compound & space group & system & method & remark & result & expt. \\
\hline
Ta2V2Cr7FeMo4 & I-42m & - & SevenNet-l3i5 (machine-learned potential) & - & bulk modulus K 255 GPa & - \\
AuAl8 & I4/mmm & -0.75% biaxial strain in the (100) plane & r²SCAN & - & DOS within ~0.2 eV of E_F 0.304 states/eV per atom; strain energy 1.050 meV atom⁻¹; average in-plane stress (σ_xx + σ_yy)/2 (tensile > 0) -1.545 GPa & - \\
Ga2Te5 (digallium pentatelluride) & I4/m & ε_[100] = +1%, uniaxial & r²SCAN & - & average volume per atom 33.1 A^3/atom & - \\
YRuAu & Imma & same cell size and shape as YRuIr & r²SCAN & - & DOS within ~0.2 eV of E_F 0.726 states/eV per atom & - \\
BaMgPF & P4/nmm & - & DD-PBE0 & - & computed E_g 2.74 eV & - \\
Cu2CdSiS3Te & Cm & - & MVS & - & effective mass of electrons 0.26 m_0 & - \\
ordered Ge0.25Si0.75 & Pmmn & - & HSE06 & - & computed E_g 1.13 eV & - \\
H2VO3 & C2/c & spins antiparallel between neighbouring (001) planes & LDA & - & maximum spin magnetic moment on a single atom 0.866 Bohr magnetons & - \\
CaAu4Pt2 & I4/mmm & - & PET-OMAD-S (machine-learned potential) & - & wavenumber of the lowest-lying optical phonon at the Brillouin zone centre (negative if imaginary) 48.26 1/cm & - \\
NaP3O8 & C2/m & ε_[001] = -2%, uniaxial & r²SCAN & - & average volume per atom 10.7 A^3/atom & - \\
Ti2HfS4Se2 & Cm & on the lattice of Ti2PtS4Se2 & r²SCAN+D3(BJ) & - & nearest-neighbor distance averaged over all atoms 2.440 Å; average Hf-site bond length (6 nearest neighbors) 2.516 Å & - \\
Al2SnTe & I-42d & - & WC & - & computed E_g 1.04 eV & - \\
Hf4Fe3Zn & P4/mmm & - & HSE06 & - & average volume per atom 16.0 A^3/atom & - \\
ordered In0.5Al0.5Te & I4/mcm & - & r²SCAN & - & formation energy -0.47 eV/atom & - \\
LaCrO3 (lanthanum chromite) & Imma & - & r²SCAN & - & formation energy -3.19 eV/atom & LaCrO3 (Pnma): formation enthalpy = -1536 kJ/mol (298.15 K, from solid-state cell emf measured at 875-1175 K) \\
Ti3WN6 & Cmc21 & same cell size and shape as Zr3WN6 & r²SCAN & - & computed lowest direct bandgap 1.466 eV & - \\
Sc3SiS2 & Immm & (001) biaxial strain, ε = +0.5% & r²SCAN & - & lattice parameter a 3.758 Å; b-axis lattice constant 5.327 Å; cell parameter along the c axis 11.29 Å; ρ_calc 3.337 g/cc; nearest-neighbor distance averaged over all atoms 2.654 Å; minimum first-shell coordination distance d_min of S 2.664 Å & - \\
Sn2CuO3 & P21/m & - & r²SCAN+rVV10 & - & DOS within ~0.4 eV of E_F 0.229 states/eV per atom; DOS spin polarization near E_F 14.72 %; maximum spin magnetic moment on a single atom 0.214 Bohr magnetons & - \\
MgZr2Pt9 & P4/mmm & (110) biaxial strain, ε = +2% & r²SCAN & - & lattice parameter a 4.012 Å; cell parameter along the c axis 12.15 Å; ρ_calc 16.68 g/cc; nearest-neighbor distance averaged over all atoms 2.787 Å; minimum first-shell coordination distance d_min of Zr 2.788 Å; longest Zr–X distance (X = first-shell neighbor) 2.905 Å & - \\
V3Hf3GeSi2 & P-62m & - & PBEsol & - & formation energy -0.28 eV/atom & - \\
isoferroplatinum (FePt3) & - & - & MVS & not the ground state & computed E_g 0.00 eV & - \\
Li2ZnNiF7 & Ima2 & - & PBE+U & - & formation energy -2.54 eV/atom & - \\
TiCo8 & I4/mmm & - & MEAM (force field) & - & average volume per atom 11.3 A^3/atom & - \\
ZnCdMnNbO6 & P1 & spins antiparallel between neighbouring (010) planes & r²SCAN & - & average volume per atom 11.3 A^3/atom & - \\